When TiAl₂NbCo₈ (space group P3m1) is calculated with GGA-PBEsol, the mass density is 7.872 g/cm^3, the average distance from each atom to its closest neighbor is 2.415 Å, the unit-cell parameter a is 4.627 Å, the lattice constant c is 7.580 Å and the mean bond length between the Al site and its 16 nearest neighbours is 2.743 Å. When La3AgSiS7 (space group P63) (-1% biaxial strain in the (0001) plane) is calculated with SevenNet-l3i5 (machine-learned potential), the strain energy is 1.368 meV per atom and the mean in-plane normal stress in the tension-positive convention is -0.946 GPa. We ran GGA-PBE on CdBi₂O₆ (space group P4₂/mnm) (in the ZnBi₂O₆ lattice) (remark: doubtful) and found that its density of states N(E) averaged over approximately EF ± 0.4 eV is 0.115 states/eV per atom. In experiments on Pt (Fm-3m), the longitudinal speed of sound is 4.15 km/s, the transverse speed of sound is 1.67 km/s (298 K) and the Debye temperature is 237 K (compiled low-temperature limit). When Pt (space group Fm-3m) is calculated with CHGNet 0.3.0 (machine-learned potential), the longitudinal sound velocity vl (polycrystalline) is 3.640 km s⁻¹, the polycrystalline transverse sound velocity is 1.153 km s⁻¹ and the Debye temperature from elastic constants is 156.1 K. In experiments on YAu (Pm-3m), a = 3.559 Å (diffraction). When CsCl-type YAu is calculated with GGA-PBEsol, the mass density is 10.63 g/cm^3, the average distance from each atom to its closest neighbor is 3.072 Å, the unit-cell parameter a is 3.547 Å and the mean bond length between the Au site and its 8 nearest neighbours is 3.072 Å. We ran DFT-LDA on TaNb₅As₆ (space group P-6m2) and found that its density of states N(E) averaged over approximately EF ± 0.4 eV is 0.305 states/eV per atom. We ran r2SCAN meta-GGA on AlNbO4 (space group P-4m2) (remark: doubtful) and found that its me* is 0.75 m₀. When Zn3Se2Te (space group P63mc) is calculated with GGA-PBEsol, the hole conductivity effective mass (directional harmonic mean) is 0.228 m₀. When Al₃BN₂As₂ (space group Pmm2) is calculated with GGA-PBEsol, the calculated bandgap energy is 0.00 eV. We ran PBE+D3(BJ) on Hf2ZrSe5Te (space group Cm) (+3% biaxial strain in the (100) plane, other dimensions held) and found that its strain energy is 11.28 meV per atom and its mean in-plane normal stress in the tension-positive convention is 2.372 GPa. We ran GGA-PBEsol on HfZr₂N₃ (space group I4/mmm) (+1.6% uniaxial deformation along [001]) and found that its calculated bandgap energy is 0.00 eV. Experimentally, unstrained BaNCSCl (P21/m) has a volume of 23.32 Å³/atom (diffraction). We ran GGA-PBEsol on BaNCSCl (space group P21/m) (+1.5% uniaxial strain along [010]) and found that its volume per atom is 22.2 A^3/atom. We ran EAM (force field) on Fe₃Ni₂ (space group P4/mmm) ((001)-plane biaxial strain: -2.4%) and found that its strain energy is 4.912 meV per atom and its mean in-plane normal stress in the tension-positive convention is -3.469 GPa. We ran HSE06 hybrid DFT on Bi₂FeAlO₆ (space group R3) (+2.4% uniaxial deformation along [1-100]) (remark: not the ground state) and found that its largest atomic spin magnetic moment is 4.187 Bohr magnetons. We ran GW (G0W0@PBE) on SiGe (space group Pmma) and found that its calculated min. direct gap is 1.051 eV. When HfNbC₂ (space group P4/mmm) ((001) in-plane biaxial strain of +4.5%, no out-of-plane cell relaxation) is calculated with GGA-PBEsol, the calculated bandgap energy is 0.00 eV. When WMo₃S₆Se₂ (space group Pm) is calculated with PBE+D3(BJ), the formation energy is -0.91 eV per atom. As measured, PbSn4S5 (montesite) has a density of 5.66 g/cm³ (natural, massive; species status uncertain). We ran GGA-PBEsol on PbSn₄S₅ (space group I4/mmm) and found that its unit-cell parameter a is 4.085 Å, its lattice constant c is 28.89 Å, its mass density is 5.802 g/cm^3 and its average distance from each atom to its closest neighbor is 2.843 Å. We ran GGA-PBEsol on HfZr₂GeO₈ (space group P-4m2) (at 4 GPa) and found that its volume per atom is 10.6 A^3/atom. We ran SevenNet-l3i5 (machine-learned potential) on Co₃PtSi₄ (space group R3) and found that its volume per atom is 11.8 A^3/atom. When a 2D form of WSSe (-1.2% in-plane biaxial strain) is calculated with Stillinger-Weber (force field), the lowest zone-center optical phonon frequency (negative if imaginary) is 201.7 cm-1. We ran r2SCAN meta-GGA on InGa2AlO6 (space group Cm) (+1% uniaxial strain along [010]) and found that its hole conductivity effective mass (directional harmonic mean) is 2.814 m₀. When sodium bromide (space group Pm-3m) (in the NaCl lattice) is calculated with GGA-PBEsol, the hole conductivity effective mass (directional harmonic mean) is 0.806 m₀. We ran r2SCAN meta-GGA on Ru₇Ir₃ (space group P-6m2) and found that its calculated bandgap energy is 0.00 eV. We ran rev-vdW-DF2 on GaScO₃ (space group Cm) and found that its calculated bandgap energy is 2.85 eV. When TaNb3P4 (space group Imm2) is calculated with GGA-PBEsol, the volume per atom is 15.6 A^3/atom. We ran GGA-PBE on iron palladium (space group Pm-3m) (remark: not the ground state) and found that its volume per atom is 14.2 A^3/atom. When SnZrTi₂O₈ (space group P-4m2) is calculated with GGA-PBEsol, the volume per atom is 10.5 A^3/atom. We ran GGA-PBEsol on AlInN₂ (space group Cm) ((001)-plane biaxial strain: +1.5%) and found that its volume per atom is 13.0 A^3/atom. We ran r2SCAN meta-GGA on antimony pentoxide (space group P2₁/c) and found that its me* is 0.25 m₀. When InCuS (space group Cmme) is calculated with GGA-PBE, the N(EF) is 0.153 states/eV per atom. Experiment gives BaCl2 (Fm-3m) a volume of 32.95 Å³/atom (diffraction). When BaCl2 (space group P-62m) is calculated with r²SCAN+D3(BJ), the volume per atom is 29.0 A^3/atom.